First-principles data

| compound | space group | case | theory | remark | result | experiment |
|---|---|---|---|---|---|---|
| monoclinic PtVSe₄ | No. 12 | - | PBEsol+SOC | - | net magnetization 0.2 μB per atom | - |
| BaSrAu2Sn | C2 | Imm2 order with 100% unlike pairs | PET-MAD-S 1.6 (machine-learned potential) | - | V/N 29 Å³/atom | - |
| Cu | - | uniaxial ε_[001] = +3%, ε⊥ = 0 | r2SCAN meta-GGA | - | electronic density of states near the Fermi level (within about 0.2 eV) 0.288 states/eV per atom; ⟨vF⟩ 11.42 10⁵ m/s; strain energy Es 5.774 meV/atom; σ (uniaxial, tension positive) 5.630 GPa | - |
| orthorhombic Sn₂CuAg₂Pt | No. 71 | - | r2SCAN meta-GGA | doubtful: it includes the strain energy of another functional's geometry | E_form -0.1 eV/atom | - |
| trigonal Pt₂ZrS₃Se₃ | No. 156 | - | SevenNet-l3i5 (machine-learned potential) | doubtful: it includes the strain energy of another functional's geometry | E_form -0.7 eV/atom | - |
| tetragonal Al₂Mn₂Ba | No. 139 | in the BaMn₂Sn₂ lattice | HSE06 hybrid DFT | - | computed electronic band gap 0.0 eV | - |
| cubic HfAg₃LiTe₄ | No. 215 | - | HSE06 hybrid DFT | - | electron band mass 0.97 m0 | - |
| monoclinic ordered PbS₀.₂₅Se₀.₅Te₀.₂₅ | No. 10 | - | DFT-LDA | doubtful: it includes the strain energy of another functional's geometry | E_form -0.5 eV/atom | - |
| tetragonal ordered MgSn₀.₅Si₀.₅As₂ | No. 82 | - | DFT-LDA | - | V/N 25 Å³/atom | - |
| Co3Au3Sn2 | Pm | -1% uniaxial strain along [010] | DFT (PBEsol) | - | electronic density of states near the Fermi level (within about 0.4 eV) 1.006 states/eV per atom; largest local magnetic moment (spin contribution) 1.133 Bohr magnetons; strain energy Es 0.389 meV/atom; σ (uniaxial, tension positive) -0.792 GPa | - |
| hexagonal TiO₂ | No. 194 | - | DFT (PBEsol) | - | V/N 24 Å³/atom | TiO2 (P42/mnm): volume 10.41 Å³/atom (diffraction) |
| tetragonal CdB₂O₄ | No. 87 | uniaxial [001] strain of -3.6% | r2SCAN meta-GGA | - | V/N 10 Å³/atom | - |
| Co9ZnGa2 | P4/mmm | at 12 GPa | GAM | - | computed electronic band gap 0.0 eV | - |
| triclinic C₂ClNO | No. 2 | P = 1.5 GPa | MGGAC | - | computed electronic band gap 3.9 eV | - |
| V6SnPb | Pm-3 | - | DFT (PBEsol) | - | V/N 15 Å³/atom | - |
| CaAu2Si2 | I4/mmm | - | HSE06 hybrid DFT | - | electronic density of states near the Fermi level (within about 0.2 eV) 0.223 states/eV per atom | - |